First-principles data

- CdAs (Pbca, #61), +1.6% biaxial (001) strain at constant perpendicular cell length: PET-OMAD-S (machine-learned potential) energy relative to the unstrained cell 4.769 meV/atom, mean in-plane stress, positive in tension 1.985 GPa
- RbLaAu<sub>4</sub>O<sub>8</sub> (I-4, #82), -2.4% (001) biaxial strain: MACE-MPA-0 (machine-learned potential) energy relative to the unstrained cell 7.459 meV/atom, mean in-plane stress, positive in tension -3.394 GPa
- HCoSe2 (Cmcm), pressure: 5 GPa: DFT-r2SCAN lattice constant a 3.500 Å, lattice constant b 15.19 Å, lattice constant c 4.692 Å, density 5.803 g/cm³, mean distance to the nearest neighbour 2.027 Å, shortest distance from H to its first shell of neighbours 1.720 Å
- SnGe<sub>3</sub>SeTe<sub>3</sub> (Cm, #8): DFT-PBE (remark: doubtful: the gap is so narrow that the bands may be inverted) mean electron mass 0.21 m_e
- HfWN<sub>2</sub> (P-3m1, #164), +1% biaxial (10-10) strain at constant perpendicular cell length: SevenNet-l3i5 (machine-learned potential) energy relative to the unstrained cell 5.616 meV/atom, mean in-plane stress, positive in tension 7.884 GPa
- BiSbSTe<sub>2</sub>, 2D sheet, isotropic in-plane strain of -1%: CHGNet 0.3.0 (machine-learned potential) energy relative to the unstrained cell 0.466 meV/atom, mean in-plane stress, positive in tension -0.243 N/m
- NbMoTe4 (P-6m2): DFT (LDA) theoretical band gap 0.0 eV
- germanium(II) sulfide, 2D sheet: DFT-PBE mean in-plane Young's modulus of the sheet 19.85 N/m
- TiNb<sub>3</sub>Li<sub>4</sub> (Im-3m, #229), -3% (111) biaxial strain: MACE-MPA-0 (machine-learned potential) lowest optical phonon at the zone centre (negative if imaginary) 37.72 cm⁻¹
- Ga<sub>2</sub>NP (P4/mmm, #123): PET-MAD-S 1.6 (machine-learned potential) volume 13 Å³/atom
- AgCuAl (R3m, #160), constrained to the AgCuIn lattice: DFT-PBE (remark: doubtful) density of states within about 0.2 eV of the Fermi level 0.335 states/eV per atom
- TiNbSi2 (Cmmm), -1.2% biaxial strain in the (001) plane: WC theoretical band gap 0.0 eV
- WTi<sub>4</sub>C<sub>5</sub> (R-3m, #166), -2.25% biaxial (0001) strain at constant perpendicular cell length: DFT-PBEsol density of states within about 0.2 eV of the Fermi level 0.222 states/eV per atom, energy relative to the unstrained cell 23.62 meV/atom, mean in-plane stress, positive in tension -17.57 GPa
- In<sub>3</sub>GaSe<sub>3</sub>S (P3m1, #156), pressure: 1 GPa: r2SCAN+D3(BJ) lattice constant a 3.885 Å, lattice constant c 16.31 Å, density 5.319 g/cm³, mean distance to the nearest neighbour 2.557 Å, shortest distance from Ga to its first shell of neighbours 2.496 Å, longest distance from Ga to its first shell of neighbours 2.600 Å
- Ti (P6/mmm), +3% biaxial strain in the (10-10) plane: GFN1-xTB (tight binding) volume 19 Å³/atom; vs expt.: unstrained Ti (P63/mmc): volume = 17.66 Å³/atom (diffraction)
- Li2CoGeO4 (P2/m), +2% uniaxial strain along [010]: DFT-PBEsol volume 9 Å³/atom
- MnFeTi<sub>4</sub>O<sub>8</sub> (F-43m, #216), -2% (001) biaxial strain: DFT-PBEsol theoretical band gap 0.0 eV
- WMo<sub>3</sub>O<sub>12</sub> (Pm, #6), -2.4% (001) biaxial strain: B3LYP theoretical band gap 2.5 eV
- rock-salt NaCl: PET-MAD-S 1.6 (machine-learned potential) energy of formation -2.1 eV/atom; vs expt.: formation enthalpy = -411 kJ/mol (298 K, thermochemical table)
- GaInPSb (Pmm2), +2% biaxial strain in the (001) plane, other dimensions held: DFT-PBE energy relative to the unstrained cell 7.348 meV/atom, mean in-plane stress, positive in tension 2.066 GPa
- BiInSe<sub>2</sub>Te (R3m, #160): PBE+D3 (remark: doubtful: it includes the strain energy of another functional's geometry) energy of formation -0.4 eV/atom
- InBAl<sub>4</sub>N<sub>6</sub> (P3m1, #156): DFT-PBEsol hole mass (harmonic mean over directions) 0.748 m_e
- InGaTe3 (Cc): DFT-PBE energy of formation -0.3 eV/atom
- ZrGeSi4N8 (R3m): DFT-PBE density 4.738 g/cm³, mean distance to the nearest neighbour 1.871 Å, lattice constant a 5.736 Å, lattice constant c 14.33 Å, mean distance from the Zr site to its 6 nearest neighbours 2.114 Å